Computed values

Compound & Space group & System & Method & Remark & Result & observed \\
\hline
AgAsS$_{2}$ & R-3m, no. 166 & - & SCAN & - & theoretical band gap 0.44 eV & AgAsS2 (phase not stated): band gap 1.95 eV \\
delafossite CuAlO$_{2}$ & R-3m, no. 166 & - & PBEsol & - & volume 9.9 Å³ per atom & volume 10.04 Å³/atom (diffraction) \\
Ag2CoPb & Fm-3m & - & PBE & not the ground state & formation energy 0.51 eV per atom & - \\
Hf2SnSiO8 & Pmmm & - & PBEsol & - & hole mass (harmonic mean over directions) 2.067 m_e & - \\
BiSb & F-43m, no. 216 & - & PBEsol & - & density of states within about 0.2 eV of the Fermi level 0.499 states/eV per atom & - \\
Al$_{3}$V$_{3}$As$_{8}$ & P-6, no. 174 & - & PBEsol & - & formation energy 0.09 eV per atom & - \\
Sr$_{2}$CuO$_{2}$I$_{2}$ & I4/mmm, no. 139 & -1.6% strain applied along the [110] axis & LDA & doubtful & density of states within about 0.2 eV of the Fermi level 0.193 states/eV per atom & - \\
BaLaFeTiO6 & F-43m & - & r2SCAN & - & lattice constant a 7.924 Å; density 6.354 g/cm³; mean distance to the nearest neighbour 2.130 Å & - \\
CoNi$_{3}$Ge$_{2}$Si$_{2}$ & Pm, no. 6 & biaxially strained by -2.25% in the (001) plane, cell otherwise fixed & PBE & - & mean distance to the nearest neighbour 2.285 Å; shortest distance from Ge to its first shell of neighbours 2.299 Å; longest distance from Ge to its first shell of neighbours 2.648 Å & - \\
ordered Ta$_{0.5}$Nb$_{0.5}$C & P-6, no. 174 & - & PBEsol & - & density of states within about 0.4 eV of the Fermi level 0.589 states/eV per atom & - \\
TiS$_{2}$ & Fd-3m, no. 227 & constrained to the SnS$_{2}$ lattice & PBEsol & without LO-TO splitting & highest zone-center phonon 325 cm⁻¹ & - \\
Li$_{2}$Zn$_{4}$PtNi & R-3m, no. 166 & - & PBE & - & formation energy -0.40 eV per atom & - \\
YScAl$_{2}$O$_{6}$ & P-3m1, no. 164 & - & SevenNet-l3i5 (machine-learned potential) & - & volume 11.3 Å³ per atom & - \\
w-BN & - & - & LDA & doubtful: it includes the strain energy of another functional's geometry & energy relative to the P63/mmc structure -45.52 meV/atom & - \\
SnSi$_{11}$ & C222, no. 21 & biaxially strained by +1.6% in the (001) plane, cell otherwise fixed & r2SCAN & - & theoretical band gap 0.00 eV & - \\
Pb3Se2Te & I4/mmm & - & PBEsol & - & formation energy -0.46 eV per atom & - \\
ordered InSbSe$_{1.5}$Te$_{1.5}$ & Cm, no. 8 & - & r²SCAN+rVV10 & doubtful & electron effective mass 0.19 electron masses & - \\
Na$_{4}$SnO$_{4}$ & P-1, no. 2 & - & PBEsol & - & longest distance from Na to its first shell of neighbours 2.592 Å & - \\
K$_{2}$TeBr$_{6}$ & Fm-3m, no. 225 & at 2 gigapascals & LDA & without LO-TO splitting & highest zone-center phonon 221 cm⁻¹ & - \\
Al4S3Se3 & P2/m & +1.5% uniaxial strain along [100] & MACE-MPA-0+D3(BJ) (machine-learned potential) & - & energy relative to the unstrained cell 1.495 meV/atom; uniaxial stress, positive in tension 1.579 GPa & - \\
Fe$_{2}$OSe & Cmmm, no. 65 & under biaxial strain of -1% in the (001) plane & PBEsol & - & volume 13.1 Å³ per atom & - \\
InP & P6$_{3}$mc, no. 186 & constrained to the InAs lattice & PBE & - & bulk modulus 33 GPa & unstrained InP (zincblende, F-43m): bulk modulus 71.1 GPa (single crystal, 300 K, from measured elastic constants, ultrasonic wave velocities) \\
gamma′-AlNi$_{3}$ & - & - & PBE & - & magnetic moment 0.17 μB per atom & saturation moment per atom 0.0575 μB (L12) \\
FePO$_{4}$ & Cmcm, no. 63 & - & HSE06 & - & theoretical band gap 2.45 eV & - \\